Simulation summary

| formula | symmetry | case | theory | remark | maximum zone-center phonon frequency (no LO-TO splitting) [cm-1] | observed |
|---|---|---|---|---|---|---|
| PtS₂ | P-3m1 | -1.6% uniaxial strain parallel to [1-100] | PBE+D3(BJ) | without LO-TO splitting | 334 | PtS2 (P-3m1): highest zone-centre phonon = 343 cm⁻¹ (film, Raman) |
| PdRb₂Cl₄ | P4/mmm | - | MACE-MPA-0 (machine-learned potential) | without LO-TO splitting | 313 | - |
| PbSnO2S | Amm2 | - | SevenNet-l3i5 (machine-learned potential) | without LO-TO splitting | 542 | - |
| omega-phase Ti | - | under 4 GPa pressure | PET-OMAD-S (machine-learned potential) | without LO-TO splitting | 213 | - |
| KAsO₂ | R-3m | - | SevenNet-0 (machine-learned potential) | without LO-TO splitting | 367 | - |
| Cd₄S₂SeTe | P3m1 | - | DFT (r2SCAN) | without LO-TO splitting | 287 | - |
| GaScSb₂ | P3m1 | fixed AlGaSb₂ cell | DFT (LDA) | without LO-TO splitting | 269 | - |
| h-MgO | - | under 12 GPa pressure | DFT (PBEsol) | without LO-TO splitting | 593 | MgO (rocksalt, Fm-3m) at ambient pressure: highest zone-centre phonon = 396 cm⁻¹ (single crystal, 300 K, infrared spectroscopic ellipsometry) |
| MoWNbSi₆ | Fmm2 | - | PET-MAD-S 1.6 (machine-learned potential) | without LO-TO splitting | 412 | - |
| TlSbS₂ | R-3m | - | DFT (PBEsol) | without LO-TO splitting | 236 | - |
| ZrHfI₄Cl₄ | P2 | - | SevenNet-l3i5+D3(BJ) (machine-learned potential) | without LO-TO splitting | 354 | - |
| AlGa₅N₅P | Cm | - | SevenNet-l3i5 (machine-learned potential) | without LO-TO splitting | 604 | - |
| Bi₂SrO₆ | P-31m | -3% uniaxial strain parallel to [0001] | BLYP | without LO-TO splitting | 505 | - |
| LaHf2Zr | Pmm2 | - | DFT (PBE) | without LO-TO splitting | 133 | - |
| SnNi₂Au | Amm2 | - | MACE-MPA-0 (machine-learned potential) | without LO-TO splitting | 193 | - |
| κ-AlFe₃C | - | - | DFT (PBEsol) | without LO-TO splitting | 711 | - |
| anatase TiO₂ | I4₁/amd | +1% uniaxial strain parallel to [110] | DFT (PBE) | without LO-TO splitting | 599 | unstrained TiO2 (anatase, I41/amd): highest zone-centre phonon = 639 cm⁻¹ (powder, Raman) |
| W₂TiCN₂ | Amm2 | - | PET-OMat-S (machine-learned potential) | without LO-TO splitting | 667 | - |
| CoMnLi₂P₂ | P-4m2 | -0.5% isotropic strain within the (001) plane | DFT (PBE) | without LO-TO splitting | 415 | - |
| Cr₂Nb₃N₅ | C2/m | - | MACE-MPA-0 (machine-learned potential) | without LO-TO splitting | 474 | - |
| Ti8Si5Ge3 | C2/m | - | MACE-MPA-0 (machine-learned potential) | doubtful; without LO-TO splitting | 372 | - |
| BN | P-6m2 | - | rev-vdW-DF2 | without LO-TO splitting | 1345 | BN (hexagonal, AA' stacking, P63/mmc): highest zone-centre phonon = 1366 cm⁻¹ (Raman spectroscopy) |
| rock-salt ScS | Fm-3m | - | DFT (PBEsol) | without LO-TO splitting | 325 | - |
| TaVN2 | Pmm2 | -3% uniaxial strain along [100] | DFT (r2SCAN) | without LO-TO splitting | 651 | - |